First-principles data

formula; symmetry; method; volume [Å³ per atom]; observed
silica; I41/amd, tetragonal; PBEsol+U; 9; SiO2 (P3221): volume 12.57 Å³/atom (diffraction)